r²SCAN+rVV10 gives HfSn2 in P6222 a volume of 22.0 Å³ per atom. RPBE predicts that the orthorhombic FeIr5 (131) surface in Cmmm (slab: large) has an adsorption energy of O by RPBE of 0.50 eV. r²SCAN gives a F interstitial defect in tetragonal YZr2N3 in I4/mmm a binding energy of one added F atom of 1.68 eV, a volume that one added F atom takes up of 12.4 Å³ and a change of the cell's net moment with one F atom added of 0.00 μB. r²SCANh gives monoclinic AgGa(SO4)2 in C2/m a calculated band gap of 4.63 eV. HSE06 gives tetragonal Li2CdSiSe4 in I-42m a calculated band gap of 2.89 eV. the study of a defect in HSE06 (with r²SCAN's lattice and size correction) predicts that interstitial C in Ca3SiO in Pnma has a defect's donor level by HSE06, below the conduction-band bottom of 0.54 eV, a defect's acceptor level by HSE06, above the valence-band top of 0.34 eV and a defect's deepest level by HSE06, from the nearer band edge of 0.27 eV. r²SCAN predicts that the neutral N vacancy in monoclinic ZnZr6N3 in P21/m (N-rich) has a defect formation energy of 4.04 eV. r²SCAN+U predicts that double perovskite barium manganese tungstate has a net moment of 0.00 μB per atom. r²SCAN predicts that orthorhombic Na3La2(BO3)3 in Amm2 has a binding energy of a hydrogen-like donor of 103.94 meV, an orbital radius of a hydrogen-like donor of 6.3 Å and a static permittivity that screens a point charge of 11.9. r²SCAN+rVV10 predicts that rock-salt LaAs in Fm-3m has a mean surface energy of the equilibrium shape of 0.77 J/m², a share of the equilibrium shape on its main form of face of 100 %, a flatness of the equilibrium shape of 1, an elongation of the equilibrium shape of 1, a sphericity of the equilibrium shape of 0.81 and a formation energy of a 5 nm particle of -1.622 eV per atom. r²SCAN predicts that Sr3Al2O6 in R-3 has a net moment of 0.00 μB per atom. r²SCAN gives rhombohedral barium cyanamide a density of 3.68 g/cm³, an energy above competing phases of 53 meV/atom and a cohesive energy of 5.70 eV/atom. In the lab, BaCN2 (orthorhombic, Pn21a or Pnma) shows a density of 3.11 g/cm³ (single crystal, X-ray density, X-ray diffraction). HSE06 gives CaBi2O4 in C2/m a calculated band gap of 3.96 eV. r²SCAN+rVV10 gives tetragonal ordered GeTe0.8Se0.2 in I4/mmm a bulk modulus of 54 GPa. When GeTe0.8Se0.2 (alloy, R3m) is measured, the bulk modulus is 45 GPa (synchrotron powder XRD in a diamond anvil cell). the study of doping limits (r²SCAN, against HSE06's band edges) predicts that triclinic KSn(SO4)F in P-1 has a p-type doping limit above the valence-band top of 0.89 eV. r²SCAN+rVV10 gives orthorhombic LaNdTe3 in Pnma a shear modulus of 28 GPa and a Young's modulus of 72 GPa.